DFT results

1. Ba2Pd(PO4)2 (C2/m): PBEsol, with HSE06's band energies thermopower magnitude at an electron density of 10¹⁸ cm⁻³ from the same model 710 μV/K, electron density-of-states effective mass (HSE06) 10.2 m_e
2. InSbSeS2 (R3m): r²SCAN+rVV10 calculated density 5.18 g cm⁻³, E_compound − E_competing phases 62 meV atom⁻¹, cohesion energy 3.32 eV/atom
3. Li6BeO4 (P42/nmc): r²SCAN, quasi-harmonic to first order r²SCAN orientation-averaged coefficient of linear thermal expansion at 300 K 16.0 10⁻⁶/K, average linear thermal expansion coefficient from 300 to 1000 K calculated with r2SCAN 20.7 10⁻⁶/K, thermodynamic Gruneisen parameter γ_th at T = 300 K from the r2SCAN meta-GGA 1.31, r2SCAN thermal pressure coefficient at 300 K 4.58 MPa/K
4. CdAs2Cl2 (R-3m), (0001) surface: r²SCAN+rVV10 surface energy σ 0.1 J m-2
5. HgBe2Te3 (Imm2), (312)-oriented surface: DFT (r2SCAN) surface energy σ 0.3 J m-2
6. YGaGe (Cmcm): DFT (r2SCAN) volume per atom 20 A^3/atom
7. AlB2-type HfB2 (P6/mmm), (10-11) surface: DFT (r2SCAN) workfunction 4.3 eV [measured: HfB2 (P6/mmm): work function 3.6 eV (298 K)]
8. GeSiO(PO4)2 (P1): hybrid DFT (HSE06) calculated direct gap E_g^dir 7.09 eV
9. molybdenum ditelluride (MoTe2) (P63/mmc): AMSET without the carriers' screening of phonons (r²SCAN's bands fitted to HSE06's, with spin-orbit coupling) POP share of the total hole scattering rate at 600 K (pure crystal) 48 %, AMSET p-type PF_best/PF_worst at 600 K and the optimal doping for the best axis 7.6, maximum p-type power factor along the best axis at 600 K from AMSET 169.3 μW/(cm K²), p-type conductivity at p = 10¹⁹ cm⁻³ and 600 K (AMSET) 30 S/cm, hole mobility at p = 10¹⁹ cm⁻³ and 600 K (AMSET) 19 cm²/(V s)
10. La2Zn6Ge3 (P-62m): DFT (r2SCAN) volume per atom 19 A^3/atom [measured: volume 19.41 Å³/atom (diffraction)]
11. Mo2CuIn8 (P4/mmm): DFT (r2SCAN) calculated density 7.52 g cm⁻³, E_compound − E_competing phases 21 meV atom⁻¹, cohesion energy 3.16 eV/atom, density of states at the Fermi energy 0.23 per eV per atom
12. germanium disulfide (GeS2) (I-42d): hybrid DFT (HSE06) calculated bandgap energy 3.8 eV [measured: GeS2 (amorphous): optical gap 3.2 eV (298 K, approximate)]
13. Ir6Pb2Bi3S2 (R-3m): DFT (r2SCAN) total magnetic moment per atom 0.0 μB per atom
14. VN (P63/mmc), spin-orbit: if heavy: phonons alone in r²SCAN, at 300 K ρ_ph(300 K) 19.71 μΩ-cm, electron mean free path λ at 300 K (r2SCAN, with any SOC correction) 11.0 nm [measured: VN (fcc, Fm-3m): resistivity 85 μΩ cm]
15. RbTaO3 (Fd-3m): r²SCAN, of the electrons alone, at long wavelengths birefringence Δn 0.000, refractive index n 2.045
16. Pt2SnBi (P-6m2), (20-21)-oriented surface: DFT (r2SCAN) surface energy σ 0.9 J m-2
17. β-CoGa: r²SCAN, from the optical spectrum intraband plasma energy ħω_p 4.62 eV
18. half-Heusler ThPtSn, temperature: 300: hybrid DFT (HSE06) largest principal value of the lattice thermal conductivity tensor at 300 K (HSE06, phonon BTE) 5.78 W m⁻¹ K⁻¹, orientation-averaged phonon thermal conductivity at 300 K excluding phonon-isotope scattering (BTE with the HSE06 hybrid functional) 5.90 W m⁻¹ K⁻¹, relative contribution of four-phonon processes to the scattering of heat-carrying modes at 300 K, from the Boltzmann transport equation with HSE06 9.0 %, mean free path above which phonons carry half of the heat at 300 K (Boltzmann transport, HSE06) 23.2 nm, κ_lat (a axis, 300 K, HSE06 BTE) 5.78 W m⁻¹ K⁻¹, lattice thermal conductivity along the b axis at 300 K from the Boltzmann transport equation with HSE06 5.78 W m⁻¹ K⁻¹
19. V3GeC2 (P63/mmc): r²SCAN, from the Fermi surface mean plasma energy ħω_p 3.63 eV
20. Ga2TaNb3O12 (Cmmm): DFT (r2SCAN) (remark: without LO-TO splitting) maximum zone-center phonon frequency (no LO-TO splitting) 855 1/cm
21. ScRh3O6 (R3), temperature: 300, grain: 20: DFT (r2SCAN) largest principal value of the r2SCAN BTE lattice thermal conductivity tensor at 300 K 30.01 W m⁻¹ K⁻¹, r2SCAN-BTE orientationally averaged lattice thermal conductivity at 300 K in the isotopically pure limit 28.59 W m⁻¹ K⁻¹, r2SCAN BTE 4ph share of heat-carrying phonon scattering at T = 300 K 2.4 %, phonon MFP at 50% of cumulative κ_L at 300 K from the Boltzmann transport equation with r2SCAN 133.9 nm, lattice contribution to the thermal conductivity along a at 300 K (Boltzmann transport, r2SCAN functional) 27.87 W m⁻¹ K⁻¹, lattice thermal conductivity along the b axis at 300 K (BTE, r2SCAN) 27.87 W m⁻¹ K⁻¹
22. MgSb2 (I4122): r²SCAN+rVV10 enthalpy of formation -0.2 eV/atom
23. Cs8KYZr3Sb8 (C2): DFT (r2SCAN) calculated Kane parameter E_p for the transition across the lowest direct bandgap 0.00 eV
24. AuGaTe2 (P42/mbc), (101)-oriented surface: r²SCAN+rVV10 surface energy σ 0.4 J m-2